At the r²SCAN level, tetragonal Al1 Pt2 Sr1 Ti1 (I4̄m2) shows a N(E) within ~0.2 eV of EF of 0.963 states/eV per atom.
According to AM05, PtZn2 (I4/mmm) has a N(E) within ~0.2 eV of EF of 0.391 states/eV per atom and an average band velocity magnitude at EF of 6.818 10⁵ m/s.
According to GGA-PBEsol, tetragonal Hf1 Ir2 Ti1 Y1 (I4̄m2) (same cell size and shape as YTiNbIr₂) has a N(E) within ~0.2 eV of EF of 0.816 states/eV per atom, a ħω_p (directional average) of 3.100 eV, a ħω_p,ab of 3.090 eV, a c-axis Drude plasma frequency of 3.120 eV, a mean ρ0 × λ over crystal directions of 16.15 10⁻¹⁶ Ω m² and an ab-plane ρ × λ of 16.31 10⁻¹⁶ Ω m².
According to v2-sregTM, tetragonal Al1 Ga1 Mn1 (P4₂/mmc) has a N(E) within ~0.2 eV of EF of 0.415 states/eV per atom, a DOS spin polarization near EF of -13.96 % and a maximum spin magnetic moment on a single atom of 1.711 Bohr magnetons.
At the r²SCAN level, HfTiMnPt (P4mm) shows a N(E) within ~0.2 eV of EF of 0.556 states/eV per atom and an average band velocity magnitude at EF of 4.149 10⁵ m/s.
According to HSE, tetragonal Hf1 Sn1 Zr1 (I4mm) (same cell size and shape as HfNbSn) has a N(E) within ~0.2 eV of EF of 0.332 states/eV per atom and an average band velocity magnitude at EF of 3.704 10⁵ m/s.
At the MS-B86bl level, trigonal Pt2 S1 Se5 Zr1 (P3m1) (uniaxial strain ∥ [0001]: +0.75%) shows a N(E) within ~0.2 eV of EF of 0.107 states/eV per atom.
At the HSE level, beta-WP₂ (+6.75% [010]/[100] shear strain) shows a N(E) within ~0.2 eV of EF of 0.136 states/eV per atom.
At the WC level, D019 Mn₃Ge shows a N(E) within ~0.2 eV of EF of 1.526 states/eV per atom, a DOS spin polarization near EF of -14.78 % and a maximum spin magnetic moment on a single atom of 2.353 Bohr magnetons. In experiments on it, the ordered moment is 2.2 μB (hexagonal, breathing kagome, for Mn, 10 K, polarized neutron diffraction).
According to r²SCAN-L, full-Heusler VRu₂Si (pressurized to 5 GPa) (remark: not the ground state) has a N(E) within ~0.2 eV of EF of 0.612 states/eV per atom, an average band velocity magnitude at EF of 1.957 10⁵ m/s, a DOS spin polarization near EF of 95.60 % and a maximum spin magnetic moment on a single atom of 0.966 Bohr magnetons.
At the OFR2 level, La2Rh3Al (R-3m) shows a N(E) within ~0.2 eV of EF of 0.396 states/eV per atom.
At the r²SCAN level, tetragonal Mo1 V2 Zn1 (P4/nmm) shows a N(E) within ~0.2 eV of EF of 0.699 states/eV per atom, a DOS spin polarization near EF of 32.25 % and a maximum spin magnetic moment on a single atom of 1.374 Bohr magnetons.
According to r²SCAN+SOC, trigonal Au1 F6 Mg1 Na1 (P312) (remark: doubtful: a missing or small moment may come from starting with too little spin, or none) has a N(E) within ~0.2 eV of EF of 1.086 states/eV per atom.
At the optPBE-vdW level, rhombohedral Nb1 P2 Zr1 (R3m) shows a N(E) within ~0.2 eV of EF of 0.625 states/eV per atom and an average band velocity magnitude at EF of 3.763 10⁵ m/s.
At the r²SCAN level, orthorhombic Al1 B3 P2 Sb2 (Cmm2) (pressurized to 12 GPa) shows a N(E) within ~0.2 eV of EF of 0.035 states/eV per atom.
At the r²SCAN level, LaYPd2 (Fm-3m) shows a N(E) within ~0.2 eV of EF of 0.639 states/eV per atom, an average band velocity magnitude at EF of 6.036 10⁵ m/s, a ħω_p (directional average) of 5.439 eV and a mean ρ0 × λ over crystal directions of 10.81 10⁻¹⁶ Ω m².
At the HISS level, tetragonal Ni1 Rh2 Sb1 (I4/mmm) shows a N(E) within ~0.2 eV of EF of 0.233 states/eV per atom, a DOS spin polarization near EF of -6.61 % and a maximum spin magnetic moment on a single atom of 1.253 Bohr magnetons.
According to r²SCAN, orthorhombic Al1 Ga3 N1 Sb3 (Pmm2) has a N(E) within ~0.2 eV of EF of 0.129 states/eV per atom.
At the HSE level, tetragonal Au1 B1 (P4/nmm) shows a N(E) within ~0.2 eV of EF of 0.260 states/eV per atom and an average band velocity magnitude at EF of 7.548 10⁵ m/s.
According to r²SCAN, tetragonal Ag1 Pt5 (P4/mmm) (same cell size and shape as AgAl₅) has a N(E) within ~0.2 eV of EF of 1.336 states/eV per atom, a ħω_p (directional average) of 5.426 eV, a ħω_p,ab of 5.984 eV, a c-axis Drude plasma frequency of 4.090 eV, a mean ρ0 × λ over crystal directions of 7.839 10⁻¹⁶ Ω m² and an ab-plane ρ × λ of 6.163 10⁻¹⁶ Ω m².
At the MS-B86bl level, tetragonal Al4 Fe1 Ni3 (P4/mmm) shows a N(E) within ~0.2 eV of EF of 0.524 states/eV per atom.
According to TPSS, hexagonal Al1 Cu1 Zr1 (P6₃/mmc) (same cell size and shape as TiCuAl) has a N(E) within ~0.2 eV of EF of 0.723 states/eV per atom.
According to HISS+SOC, tetragonal B2 Ta2 V1 (P4/mbm) has a N(E) within ~0.2 eV of EF of 0.224 states/eV per atom.
At the HSE level, tetragonal Al1 C1 Si1 Y2 (P4/mmm) (same cell size and shape as Y₂GaAlC) shows a N(E) within ~0.2 eV of EF of 0.397 states/eV per atom.